1. dissociation of adsorbed AlClF2 into adsorbed AlClF and F on the Al/Co-terminated CoAl(110) surface: RPBE//rev-vdW-DF2 (remark: this method puts whole depositions too far uphill) reaction energy with each species adsorbed separately 0.62 eV
2. an O vacancy with added Se near the interface of amorphous SiO2 on amorphous InGaZnO4 (model 2), 1.2 Å into the amorphous InGaZnO4 from interface 1: TASK (remark: one site in one model; shallow levels aren't counted; its depth differs with its charge) stable charge state at the VBM of amorphous InGaZnO4 2 e, stable charge state at the CBM of amorphous InGaZnO4 0.00 e
3. anatase TiO2 with 1 Sn for Ti in 8 formula units, (001) film at -2% biaxial strain, space group P-42m, the ideal anatase cell's axes a ≤ b: DFT (LDA) (remark: the same calculation in r2SCAN+rVV10 missed its lab check; its symmetry isn't settled; r2SCAN+rVV10 missed a lab check of how strain shifts anatase's soft mode) frequency of the a-polarised soft phonon 260 cm⁻¹, b-axis soft-mode frequency 260 cm⁻¹, soft phonon frequency for polarization along c 307 cm⁻¹, soft-mode dielectric strength normalised to the sum over all polar phonons (E ∥ a) 0.40, proportion of the ionic dielectric response along b arising from the soft phonon 0.40, relative weight of the soft mode in the phonon part of the permittivity (E ∥ c) 0.34
4. amorphous InGaZnO4 of low density (5.53 g/cm³), O atom (bonded to 1 Ga and 3 Zn; 2.94 Å from the defect) at interstitial H (charge -1; as a hydroxyl; nearest metals Ga at 2.4 Å, Zn at 2.5 Å, Zn at 2.5 Å, Zn at 2.9 Å and Ga at 3.1 Å): LAK on r²SCAN geometries (remark: such values missed their lab check; a learned potential made the glass; it may ionize in a larger cell; metals trap two of the electrons, and in HSE06 such forms are almost never as stable as charge +1; includes a lasting rearrangement of the glass; the sign means little, as η is near 1) NQCC C_Q for ¹⁷O 2.91 MHz
5. dissociation step *CH3CO → *CH3 + *CO on the (211) facet of Rh: r²SCAN+rVV10//rev-vdW-DF2 (remark: not checked against measurements; the slab's lower magnetic state isn't used) reaction energy with each species adsorbed separately -0.70 eV
6. Si–C bond oxidation by H2O2 in aqueous solution for the Si(OSiH3)3-CH3 cluster model of low-k organosilicate glass, stepwise oxidation mechanism, 3 additional explicit waters, etchant concentration 1 mol/L: ωB97M-V/SMD//B3LYP-D4 (remark: this method missed its lab check; probably too high, as this functional overestimates saddles with a long O-O bond) free energy of activation ΔG_act (25 °C, max. rise from reactants or any prior minimum) 177.3 kJ mol⁻¹, log10 of the Eyring rate constant per bond (s⁻¹) at 25 °C and 1 M etchant -18.3, log10 of the bimolecular Eyring rate constant per bond (L mol⁻¹ s⁻¹, 25 °C, dilute limit) -18.3
7. LaAlO3 (Imma, #74): HSE06 on r²SCAN+rVV10 geometries (remark: its symmetry isn't settled) calculated E_gap 5.15 eV; vs lab value: LaAlO3 (R-3c): band gap 5.6 eV (single crystal, optical measurement)
8. c-Si, pair made of a substitutional Al dopant and Fe at an interstitial site, charge +1, spin 2, about Cs symmetry, nucleus: Si with 4 Si at 2.36 to 2.40 Å and 1 Fe at 2.90 Å, 2.9 Å from the atom with the most spin, mean of 2 alike: r²SCAN on HSE06 geometries (remark: the isotropic part lacks core polarization) isotropic HFCC of ²⁹Si -5.80 MHz, axial spin-dipolar term b of the ²⁹Si A-tensor (A∥ = a_iso + 2b) -0.46 MHz
9. hydroxylated (-111) surface of monoclinic HfO2 with 2.3 terminal and 2.3 bridging OH groups per nm², surface Hf atom (bonded to 6 O, and to N of the adsorbate; 1.8 Å below the adsorbate-free surface's top heavy atom) beside intact adsorbed trisilylamine, surface coverage 0.76 nm⁻²: r²SCAN ΔSCF on r²SCAN+rVV10 geometries (remark: its lab check passed, but had no case like this; less sure for a transition metal in a compound) Hf 4f7/2 CLS relative to the substrate component 0.02 eV, Hf 4f7/2 CLS in the initial-state approximation, relative to the substrate peak -0.02 eV, final-state component of the Hf 4f7/2 CLS (referenced to the substrate line) 0.04 eV
10. dissociation of adsorbed CH3CH(CH3)CH3 into adsorbed CH3CH(CH2)CH3 and H on the Al/Rh-terminated RhAl(110) surface: harmonic transition-state theory on rev-vdW-DF2 (remark: this method missed its lab check on barriers) log10 of the forward rate coefficient in s⁻¹ at 200 °C 3.9, log10 of the forward rate coefficient in s⁻¹ at 300 °C 5.4, log10 of the forward rate coefficient in s⁻¹ at 400 °C 6.5, log₁₀(k_−1/s⁻¹), reverse step, per site with θ = 1 for each reacting adsorbate, T = 300 °C 8.4, log10 of the reactive sticking probability at 300 °C -6.0
11. NH2-functionalized α-cristobalite SiO2(101) (4.9 groups nm⁻²), full inhibitor layer of butanethiol (bound by BuSH + NH2* → C4H9S* + NH3), 1.63 nm² supercell, coverage of 4.9 molecules/nm²: r²SCAN+rVV10 (remark: the slab has a lower form; this layer may not form) slab highest occupied molecular orbital (HOMO) energy, E − E_vac -5.48 eV, conduction band minimum of the slab relative to vacuum -0.50 eV
12. unsupported 6-cation-layer slab model of the (100) surface of cubic fluorite CeO2 (Fm-3m), double-sided H2O adsorption, 1 per side per 29 Å² cell: PBEsol on r²SCAN+rVV10 geometries (remark: not checked against measurements; sensitive to the arrangement of H) absolute vacuum-level difference between the two surfaces 0.00 eV
13. CH2CHCC adsorbed on Mo(110): rev-vdW-DF2 minimum adsorbate–surface C–Mo distance 2.05 Å, minimum adsorbate–surface H–Mo distance 2.07 Å, longest intra-adsorbate C-C bond length 1.48 Å, r_max(C–H), adsorbate-internal bonds 1.15 Å
14. Mn on W's site beside an adatom of H in free-standing monolayer 2H-WS2: hybrid DFT (HSE06) (remark: such sites, shapes and spins missed their lab check) Bader charge of the Mn atom in charge state -2 1.21 e, nearest-neighbour H–S distance in charge state -2 1.35 Å, vertical distance of H above the outermost atomic plane, charge -2 1.07 Å, Bader charge of the H atom in charge state -2 -0.01 e
15. bare In0.5Ga0.5As(110), reaction PH3(g) → PH2* + H* (dissociative adsorption; PH2 goes to the Ga atom and H to the As atom) at two bonded surface atoms (bare Ga and bare As), 1.46 nm² surface cell: transition-state theory on r²SCAN+rVV10 (remark: this method missed its lab check on barriers; one random arrangement of the alloy) log10 of the rate in s⁻¹ per unoccupied site for gas-phase reactant at 1 Torr crossing the barrier at 400 °C -1.8, log10 of the rate in s⁻¹ per unoccupied site for gas-phase reactant at 1 Torr crossing the barrier at 550 °C -0.9, log10 of the rate in s⁻¹ per unoccupied site for gas-phase reactant at 1 Torr crossing the barrier at 700 °C -0.3, common logarithm of the rate constant in s⁻¹ for the adsorbed reactant to cross the barrier at 400 °C 3.1, common logarithm of the rate constant in s⁻¹ for the adsorbed reactant to cross the barrier at 550 °C 4.8, common logarithm of the rate constant in s⁻¹ for the adsorbed reactant to cross the barrier at 700 °C 6.0
16. aqueous Sc(OH)2(H2O)-NHSc(OH)2(H2O) + H3PO4 reaction (Sc–N cleavage, ScN cluster model), extra explicit waters: 3, etchant: 1 M, path: new group binds to the metal first: PBE0-D3(BJ)/SMD//B3LYP-D4 (remark: this method missed its lab check; no saddle was found, so a constrained structure stands in for it; includes the metal's uptake of water; the metal may hold too few waters; forms with a further bridge, which can be much lower, were left out) Gibbs energy ΔG of the Sc–N bond-breaking transition state TS3 at 25 °C referenced to infinitely separated reactants -79.7 kJ mol⁻¹
17. gas-phase dissociative electron attachment e⁻ + GaCl2(OSiMe3) → GaCl(OSiMe3) + Cl⁻: PBE0-D3(BJ)//ωB97X-D3(BJ) (remark: not checked against measurements) thermodynamic energy threshold E_thr at 0 K 0.65 eV
18. atomic O adsorbed on bare θ-TaN(0001), ending in Ta, coverage 1.12 per nm²: vdW-DF2 (remark: the surface is metastable, as it has a lower form) shortest O-Ta bond length between adsorbate and surface 2.09 Å
19. bare Co(0001) versus methylated amorphous SiO2 (a model of SiOCH), with 2.8 Si-CH3 and 1.4 OH per nm², initial uptake of tricarbonyl(2,3-dimethylbutadiene)ruthenium with no inhibitor, precursor pressure of 10 Pa: transition-state theory on r²SCAN+rVV10 (no better than guessing on published processes) (remark: this method missed its lab check on sticking probabilities; first steps on ideal surfaces, not a film's selectivity; one patch of a glass that a learned potential made; the slab may have a lower form; this approach missed its lab check on selectivity; uptake on Co(0001) may be too high; uptake on SiOCH may be too low) log10(R_Co(0001)/R_SiOCH) for uptake at 150 °C 13.3
20. Au(111) at a terrace loading of 7.7 F/nm², etch step *AuF2 + *F → AuF3(g) (the Au is an adatom, and takes F from the terrace), 1.16 nm² surface cell: r²SCAN+rVV10 (remark: a structure isn't fully relaxed) ZPE(TS) − ZPE(IS) 0.00 eV
21. hexagonal GaN, pair made of F substituting for N and P substituting for N, charge-state-specific ground-state geometry: hybrid DFT (HSE06) (remark: not checked against measurements) V_rel (q = 0) 19.8 Å3, formation energy sensitivity to equibiaxial tensile strain in the (001) plane for the defect with charge 0, ∂E_form/∂ε -299 meV/%, dE_f/dε for uniaxial stress ∥ [100] (ε > 0 in tension, q = 0, min. over orientations) -169 meV/%, strain derivative of the defect formation energy for uniaxial stress along [100] (tensile strain positive), charge state 0, maximum over defect orientations 5 meV/%
22. product complex of the gas-phase reaction WCl5 + Si(OCH3)(OSiH3)3 → W(OSi(OSiH3)3)Cl4 + CH3Cl, doublet; second reactant: a molecular model of a methoxy group; surface modeled: silica: PBE0-D3(BJ)//ωB97X-D3(BJ) (remark: not checked against measurements; strong spin-orbit coupling is left out) H_rel (298 K, separated reactants as zero) -105.2 kJ mol⁻¹
23. amorphous Al3O3N, one He atom, at one cell's bottleneck, in a ring of 5 Al, 1 N and 4 O atoms, centred 1.67 Å from the nearest atom of the undisturbed glass, closest contact He to O 2.00 Å, at the transition state: r²SCAN+rVV10 (remark: a learned potential made the glass) highest harmonic frequency of the guest (host atoms fixed) 810 cm⁻¹, harmonic vibrational frequency of the guest's 2nd highest mode with the glass atoms frozen 590 cm⁻¹
24. the aqueous equilibrium [WO(C6H4O2)(OH)2(H2O)] + C6H6O2 ⇌ [WO(C6H4O2)(C6H5O2)(OH)] + 2 H2O, ligand, in any protonation state: catecholate: PBE0-D3(BJ)/SMD//B3LYP-D4 with 12 explicit outer waters (remark: not checked against measurements, and ωB97M-V/SMD's mean absolute error on binding constants is 1.8 log units) common logarithm of the reaction equilibrium constant at 25 °C 1.5